GFN1-xTB (tight binding) run on rock salt lead(II) telluride in Fm-3m, (110) in-plane biaxial strain of -0.5% finished: cell volume per atom = 30.0 Å³ per atom [experiment: unstrained PbTe (Fm-3m): volume = 33.90 Å³/atom (diffraction)]
PBE run on Au2CuSn3 in Cmc21, -1% biaxial strain in the (001) plane finished: lattice parameter along the a axis = 4.291 angstrom, cell parameter along the b axis = 22.46 angstrom, unit-cell edge length c = 5.490 angstrom, density = 10.21 g/cm³, average nearest-neighbor distance ⟨dNN⟩ = 2.758 angstrom, distance from gold to the closest atom in its first coordination shell = 2.738 angstrom
r2SCAN run on A15 Cr3Ge, -3% strain along [110], no Poisson relaxation finished: calculated energy band gap = 0.00 eV [experiment: unstrained Cr3Ge (A15, Pm-3n): band gap = 0 eV (a metal, no gap)]
CHGNet 0.3.0 (machine-learned potential) run on molybdenum ditelluride (MoTe2), free-standing 2D crystal, +1% equibiaxial in-plane strain (remark: without LO-TO splitting) finished: highest optical phonon frequency at Γ = 258 cm⁻¹
PBEsol run on orthorhombic Ge2ZrHfO6 in Pmm2 finished: ΔEf = -2.31 eV/atom
PBEsol run on trigonal SiNb2N3 in P-3m1, (0001) in-plane biaxial strain of -1.2% finished: calculated energy band gap = 0.00 eV
TPSS run on hexagonal silicon carbide (SiC) in P63/mmc (remark: doubtful: it includes the strain energy of another functional's geometry) finished: relative energy vs. the R3m polymorph = 750.8 meV per atom
PBE run on monoclinic Hf3Zr2TiN6 in Cm finished: lattice parameter along the a axis = 13.96 angstrom, cell parameter along the b axis = 3.191 angstrom, unit-cell edge length c = 6.383 angstrom, density = 10.19 g/cm³, average nearest-neighbor distance ⟨dNN⟩ = 2.223 angstrom, conventional unit-cell parameter β = 103.1 deg
PBEsol run on orthorhombic CuInSSe in Pmm2, under uniaxial strain of -2.25% in the [100] direction finished: energy relative to the unstrained structure = 2.461 meV per atom, uniaxial stress σ (positive in tension) = -1.481 GPa
r2SCAN run on monoclinic CoNi3Ge2Si2 in Pm finished: density of states within about 0.2 eV of the Fermi energy = 0.261 states/eV per atom
PET-OMAD-S+D3(BJ) (machine-learned potential) run on orthorhombic BaPbSn2O6 in Amm2, (001) in-plane biaxial strain of -0.5% finished: cell volume per atom = 13.5 Å³ per atom
PBEsol run on La3Ti2N3O4 in I-4m2, -0.5% uniaxial strain along [001] finished: mean ε_trans = 0.151 %
PBEsol run on orthorhombic WRu3O8 in Cmmm (remark: doubtful: it includes the strain energy of another functional's geometry) finished: ΔEf = -1.38 eV/atom
PBEsol run on monoclinic GeSi3 in Pm finished: lattice parameter along the a axis = 6.715 angstrom, cell parameter along the b axis = 3.883 angstrom, unit-cell edge length c = 9.500 angstrom, density = 3.155 g/cm³, average nearest-neighbor distance ⟨dNN⟩ = 2.358 angstrom, conventional unit-cell parameter β = 90.02 deg
PBE run on orthorhombic InYAl2N4 in Pmm2 finished: density = 5.004 g/cm³, average nearest-neighbor distance ⟨dNN⟩ = 1.991 angstrom, lattice parameter along the a axis = 3.495 angstrom, cell parameter along the b axis = 4.687 angstrom, unit-cell edge length c = 6.356 angstrom, ⟨d⟩ from the Y site to its 5 NNs = 2.286 angstrom
r2SCAN run on hexagonal boron nitride (BN) in P63/mmc, (0001) in-plane biaxial strain of +1.2% (remark: doubtful) finished: hole eff. mass (directional harmonic avg.) = 1.250 mₑ
PBEsol run on orthorhombic Sr2Hf2SiCl5 in Immm, (010) in-plane biaxial strain of +0.5% finished: cell volume per atom = 23.7 Å³ per atom
RPBE run on germanium monotelluride (GeTe), free-standing 2D crystal, -3% equibiaxial in-plane strain finished: conduction band minimum below the vacuum level = 3.34 eV
PET-OMAD-S (machine-learned potential) run on tetragonal GaAl6BAs8 in P-42m (remark: without LO-TO splitting) finished: highest optical phonon frequency at Γ = 536 cm⁻¹
PBEsol run on monoclinic HfWO4 in P21, +3% shear deformation between [100] and [010] (remark: doubtful: the gap is so narrow that the bands may be crossed or inverted) finished: calculated energy band gap = 0.02 eV
r2SCAN run on jadeite (NaAlSi2O6), (001) in-plane biaxial strain of +1.5% finished: lattice parameter along the a axis = 9.569 angstrom, cell parameter along the b axis = 8.684 angstrom, unit-cell edge length c = 5.217 angstrom, density = 3.266 g/cm³, average nearest-neighbor distance ⟨dNN⟩ = 1.721 angstrom, distance from silicon to the closest atom in its first coordination shell = 1.603 angstrom [experiment: NaAlSi2O6 (C2/c): a = 9.428, b = 8.565, c = 5.226 Å (single crystal, single-crystal X-ray diffraction, on the paper's own axes); unstrained NaAlSi2O6 (jadeite, C2/c): density = 3.3 g/cm³ (specific gravity)]
SevenNet-0 (machine-learned potential) run on rhombohedral Ag3AsO3 in R3c finished: ΔEf = -0.56 eV/atom
GW (G₀W₀@PBE) run on MgZnO2 in P-4m2 finished: calculated lowest direct band-gap energy E_dir = 3.590 eV [experiment: MgZnO2 (alloy, P63mc): band gap = 4.5 eV (film)]
r2SCAN+rVV10 run on AgMnAs in P4/nmm finished: magnetic moment = 0.00 μB/atom